According to r2SCAN+rVV10 with independent particles and HSE06's gap, where absorption reaches 1 per μm, antifluorite sodium selenide (geometry from r2SCAN plus rVV10 nonlocal correlation) has a calculated E_g^opt of 3.06 eV.

At the BEEF-vdW level, Ni2In-type GaPtMn shows a spin contribution to the Mn magnetic moment of 3.81 μ_B.

At the r2SCANh level, YAG (YAG) (remark: of the electrons alone, at long wavelengths) shows an index of refraction of 1.82 and a birefringence of 0.000. As measured, Y3Al5O12 (Ia-3d) has a refractive index of 1.83 (garnet, single crystal, at 589 nm, synthetic crystal).

At the PET-OMAD, Reuss's bound at 300 K, on a structure that the potential relaxed and DFT didn't level, α-cesium chloride (Pm-3m) shows a B_0 of 14 GPa. When CsCl (Pm-3m) is measured, the bulk modulus is 17.3 GPa (CsCl structure, 300 K).

According to optB86b-vdW, Ag2GeS3 (Cmc21) has a cell parameter a of 11.715 Å, a lattice parameter b of 7.018 Å and a cell parameter along the c axis of 6.498 Å. In the lab, it shows a = 11.791, b = 7.079, c = 6.344 Å (diffraction, on the paper's own axes).

According to HSEsol, NaCl-type strontium oxide (remark: without LO-TO splitting) has a maximum zone-center phonon frequency (no LO-TO splitting) of 219 cm-1. In the lab, SrO (Fm-3m) shows a highest zone-centre phonon of 224.2 cm⁻¹ (TO mode).

According to RPA, rhombohedral bismuth telluride (R-3m) (geometry from r2SCAN plus rVV10 nonlocal correlation) has an E_form of -0.25 eV/atom. When it is measured, the formation enthalpy is -0.16 eV/atom (298 K).

According to r2SCAN+rVV10, frankdicksonite (barium fluoride) has a B_0 of 64 GPa. In experiments on BaF2 (Fm-3m), the bulk modulus is 58.4 GPa (single crystal, 298 K, from single-crystal elastic constants).